{"compound": "Hf4Bi2AsP", "space_group": "P-3m1", "method": "r2SCAN meta-GGA", "reflection dip wavelength λ_dip [nm]": 480, "reflectance at the dip minimum [%]": 43}
{"compound": "MgRhPdGe", "space_group": "F-43m", "method": "r2SCAN meta-GGA", "reflection dip wavelength λ_dip [nm]": 440, "reflectance at the dip minimum [%]": 34}
{"compound": "Sc4Ir7P6", "space_group": "Im-3m", "method": "r2SCAN meta-GGA", "volume per atom [A^3/atom]": 15}
{"compound": "NaTaS3", "space_group": "C2/c", "method": "r2SCAN meta-GGA", "Vzz(Ta) [×10²¹ V/m²]": 9.81, "ηQ(Ta)": 0.88, "absolute value of the nuclear quadrupole coupling constant of tantalum [MHz]": 752, "maximum tantalum nuclear quadrupole resonance (NQR) frequency [MHz]": 148}
{"compound": "KCaCrBr6", "space_group": "P-31c", "method": "r2SCAN+U+rVV10", "energy separation between the spin-up and spin-down valence band maxima [eV]": 0.07, "energy separation between the spin-up and spin-down conduction band minima [eV]": 1.54}
{"compound": "CePtAl2", "space_group": "Cmcm", "method": "r2SCAN meta-GGA", "Vzz(Al) [×10²¹ V/m²]": 2.49, "ηQ(Al)": 0.20, "absolute value of the nuclear quadrupole coupling constant of aluminum [MHz]": 8.82, "maximum aluminum nuclear quadrupole resonance (NQR) frequency [MHz]": 2.63}
{"compound": "Ba4CuInS6", "space_group": "P21/c", "method": "r2SCAN+rVV10", "energy separation between the two highest valence bands [eV]": 0.00}
{"compound": "InS", "space_group": "P-6m2", "method": "HSE06 hybrid DFT", "theoretical smallest valence-to-conduction band separation at the same k-point [eV]": 1.66, "bandgap calculated with spin–orbit coupling (SOC) [eV]": 1.66, "experiment": "InS (orthorhombic, Pnnm): smallest direct gap = 2.58 eV (single crystal, 10 K, optical absorption), band gap = 1.9 eV"}
{"compound": "Al5O3N3", "space_group": "Pmm2", "method": "r2SCAN meta-GGA", "compression modulus [GPa]": 134}
{"compound": "ScAgBi2", "space_group": "P4/mmm", "method": "r2SCAN meta-GGA", "Vzz(Sc) [×10²¹ V/m²]": -0.40, "ηQ(Sc)": 0.00, "absolute value of the nuclear quadrupole coupling constant of scandium [MHz]": 2.15, "maximum scandium nuclear quadrupole resonance (NQR) frequency [MHz]": 0.461, "Vzz(Ag) [×10²¹ V/m²]": 1.27, "ηQ(Ag)": 0.00}
{"compound": "SrGaIrO5", "space_group": "C2/c", "method": "r2SCAN meta-GGA", "net magnetization [Bohr magnetons per atom]": 0.0}
{"compound": "Sc13Ga2", "space_group": "P-1", "method": "r2SCAN meta-GGA", "volume per atom [A^3/atom]": 23}